When a sheet of InGaSe2 is calculated with PBE+D3(BJ), the calculated minimum direct energy gap is 1.732 eV.

When Mg2LaTaO6 [C2/m] is calculated with DFT (PBE) (remark: doubtful: it includes the strain energy of another functional's geometry), the ΔHf is -2.88 eV/atom.

We ran HSE06@PBE on Ga2AlAs3 [Cm] and found that its calculated energy band gap is 1.50 eV.

When VWS4 [P-6m2] is calculated with PBE+D3(BJ), the ΔHf is -0.97 eV/atom.

We ran PET-MAD-S 1.6 (machine-learned potential) on germanium-I and found that its atomic volume is 23.0 Å³/atom. Measurements on it find a volume of 22.64 Å³/atom (298 K, diffraction).

When ZrSn3S4Se4 [P3m1] is calculated with rev-vdW-DF2, the calculated energy band gap is 0.16 eV.

When 1T-SnSe2 [P-3m1] is calculated with PBE+D3(BJ), the atomic volume is 25.6 Å³/atom. In experiments on SnSe2 (P-3m1), the volume is 25.74 Å³/atom (diffraction).

We ran rigid-ion Morse (force field) on TiSiO4 (titanium orthosilicate) [P-6m2] (+3% uniaxial deformation along [1-100]) (remark: without LO-TO splitting) and found that its highest-frequency Γ mode without LO–TO splitting is 1052 1/cm.

When CaCu5O6 [P3m1] is calculated with DFT (PBE), the density of states within about 0.4 eV of the Fermi energy is 0.947 states/eV per atom, the spin polarisation of the electronic states near the Fermi level is -27.80 % and the largest atomic spin magnetic moment is 0.498 Bohr magnetons.

We ran RPBE on pyrochlore-type lanthanum zirconate (+1.5% uniaxial deformation along [001]) (remark: doubtful) and found that its hole effective mass mh* harmonically averaged over directions is 0.819 m_e.

We ran hybrid DFT (HSE06) on Cd3SeTe2 [P-6m2] and found that its calculated energy band gap is 0.00 eV.

We ran HSE06@PBE on GaN (gallium nitride) [P63/mmc] (under 6 GPa pressure) and found that its calculated energy band gap is 2.32 eV. In experiments on GaN (adamantine) at ambient pressure, the band gap is 3.4 eV (300 K).